Calculated properties

- 2H delafossite AlAuO2, (11-20) surface, 4.4 Å film: AM05 E_vac − E_VBM 5.1 eV
- ordered Hf0.5Ti0.5O2 in I-4m2, (100) surface, 5.8 Å film: DFT-PBEsol (remark: doubtful: the cells may differ in a second way, such as a distortion that only some of them made, so their differences needn't come from the stated change) electron affinity (EA) 4.1 eV
- ZrSiC2 in P63mc: DFT-PBEsol volume 13 A^3/atom
- B2 NiBe, (110) surface, 11.0 Å film: vdW-DF-cx (remark: doubtful: it includes the strain energy of another functional's geometry) surface energy γ 3.0 J/m2
- Zr3TiHf2N4 in Cm: PW91 N(E) within ~0.4 eV of E_F 0.586 states/eV per atom, ΔH_mix relative to Hf3Zr3N4 (Cm) and Ti3Zr3N4 (Cm) -8.189 meV per atom
- SnAuNi2 in Fm-3m: DFT-PBEsol calculated E_g 0.0 eV
- Mg3Zn2O5 in R-3m, Al substituting for Zn, 1 in 14: r2SCAN+D3(BJ) (remark: doubtful) ΔE_sub -1.5 eV
- hexagonal InSc3 in P63/mmc, substitutional Pb impurity at the In site, 16.7% Pb: DFT-PBEsol (remark: doubtful) N(E) within ~0.4 eV of E_F 1.431 states/eV per atom
- akimotoite (MgSiO3) in R-3, (11-20) surface, 9.6 Å film: DFT-PBE E_vac − E_VBM 6.7 eV
- TiZr2HfN4 in R3m, substitutional Ta impurity at the Zr site (site 1 of 2), 12.5% Ta: DFT-PBE N(E) within ~0.4 eV of E_F 0.354 states/eV per atom
- ordered In0.8Al0.2As in Cm, neutral In vacancy (site 2 of 4), 30-atom cell: SCAN maximum local spin moment 0.135 μB
- BiSb3Se2Te4 in Cm, Pb substituting for Sb (site 3 of 3), 1 in 9: PBE+D3(BJ) (remark: doubtful) net μ_spin per cell 0.269 μB, maximum local spin moment 0.018 μB
- Pd2Ni3Ir3Si8 in Cm: DFT-PBE calculated E_g 0.0 eV
- Cd2PI in R3m: PET-MAD-S 1.6 (machine-learned potential) VRH shear modulus G 10.56 GPa, E_Hill 28.01 GPa, elastic modulus C11 63.20 GPa, elastic modulus C12 30.75 GPa, elastic modulus C13 9.68 GPa, elastic modulus C33 34.69 GPa
- NbTaO5 in P21/m, (010) surface, 3.9 Å film: DFT-PBE E_vac − E_VBM 6.8 eV
- In9Ni2K in P6/mmm: DFT-PBEsol N(E) within ~0.4 eV of E_F 0.346 states/eV per atom
- VTaC2 in R-3m: PET-OMat-S (machine-learned potential) volume 10 A^3/atom
- InGaBAl3P6 in Cm: DFT-PBEsol calculated E_g 0.4 eV
- ZnAg2SiSe4 in I-4, (100) surface, 15.0 Å film: optB88-vdW E_vac − E_VBM 5.8 eV
- In3Ga2Sb5 in C2, (100) surface, 5.0 Å film: DFT-PBE WF 4.1 eV
- ordered Sn0.2Si0.3Ge0.5 in R3m: GFN1-xTB (tight binding) bulk modulus B_0 68 GPa
- Al2NiTa in I-4m2, (100) surface, 5.6 Å film: DFT (LDA) N(E) within ~0.2 eV of E_F 0.708 states/eV per atom
- ZrSnS4 in P3m1, substitutional As impurity at the S site (site 7 of 8), 12.5% As: PBE+D3(BJ) a-axis lattice constant 3.617 Å, c-axis lattice parameter 23.71 Å, average of the 3 shortest interatomic distances from the doping site 2.823 Å, relative variation of the volume per atom 0.091 %
- MgCd3S2Se2 in Cmm2, substitutional Cu impurity at the Mg site, 1 in 4: DFT-r2SCAN a-axis lattice constant 8.376 Å, cell length b 8.391 Å, c-axis lattice parameter 5.928 Å, average of the 4 shortest interatomic distances from the doping site 2.369 Å, relative variation of the volume per atom -1.483 %
- Mo3Nb2 in C2/m, (110) surface, 12.7 Å film: WC N(E) within ~0.2 eV of E_F 0.802 states/eV per atom
- ordered Sn0.25Si0.75O2 in Immm, substitutional In impurity at the Sn site, 1 in 4: DFT-r2SCAN a-axis lattice constant 5.652 Å, cell length b 6.033 Å, c-axis lattice parameter 6.277 Å, average of the 6 shortest interatomic distances from the doping site 2.047 Å, relative variation of the volume per atom 0.710 %
- ZnLi6O4 in P42/nmc, neutral Zn-on-Li antisite (site 2 of 2), 44-atom cell: DFT (LDA) (remark: doubtful: the moment doesn't fit the electron count, so bands are partly filled on this k-mesh) net μ_spin per cell 0.890 μB, maximum local spin moment 0.201 μB
- Zn3Cd2MgO6 in C2, neutral native Cd interstitial, 36-atom cell: PBEsol0 calculated maximum gap around the Fermi energy 1.387 eV, calculated gap between the highest occupied and lowest unoccupied levels 1.066 eV
- BiNaSSe in Pmn21, (100) surface, 8.4 Å film: PBE+D3(BJ) (remark: doubtful: it includes the strain energy of another functional's geometry) surface energy γ 0.5 J/m2
- SnZrSe2Te2 in P2/m, sheet, 2 layers: PBE+D3(BJ) cleavage energy 0.4 J/m2
- C15 V2Zr in Fd-3m: PET-OMat-S (machine-learned potential) volume 17 A^3/atom; vs lab value: volume 17.09 Å³/atom (diffraction)
- ordered InAs0.5Sb0.5 in P4mm, substitutional Te impurity at the As site (site 1 of 4), 1 in 8: DFT-PBE ΔE_sub 0.1 eV